DFT results

According to DFT (r2SCAN), TaN in I41md (+1% biaxial strain in the (001) plane) has a hole effective mass m$_{h}$* harmonically averaged over directions of 0.196 m0, an energy relative to the unstrained structure of 5.562 meV per atom and a direction-averaged in-plane stress σ$_{ip}$ (positive for tension) of 8.345 GPa. According to WC, trilithium arsenide in P6$_{3}$/mmc has a computed E$_{g}$ of 0.66 eV. According to rev-vdW-DF2, W$_{3}$NbSe$_{8}$ in Pmm2 (+3.6% uniaxial strain along [100], other dimensions held) has a computed E$_{g}$ of 0.00 eV. According to DFT-PBEsol, HCoSe2 in Cmcm, No. 63 (under an applied pressure of 5 GPa) has an electronic density of states near the Fermi level (within about 0.2 eV) of 0.406 states/eV per atom. Measurements on CoSb3 (Im-3) find a bulk modulus of 90 GPa (skutterudite, 298 K, 99% dense). At the DFT-PBE level, CoSb3 in Im-3 shows an incompressibility of 85 GPa. According to PBE+U, TiZr$_{2}$HfO$_{8}$ in Pm has an electron effective mass of 1.16 m0. At the EAM (force field) level, Ni$_{3}$PdCo$_{3}$Fe in P$\bar{4}$m2 shows a G$_{VRH}$ of 58.75 GPa, a Hill-averaged Young's modulus of 157.1 GPa, a stiffness matrix element C11 of 201.6 GPa, a stiffness matrix element C12 of 137.8 GPa, a stiffness matrix element C13 of 143.3 GPa and a stiffness matrix element C33 of 193.4 GPa. Experiment gives PbS0.5Se0.5 (alloy, Fm-3m) a band gap of 0.33 eV (300 K). At the DFT-PBEsol level, Pb$_{2}$SSe in R$\bar{3}$m shows a computed E$_{g}$ of 0.18 eV.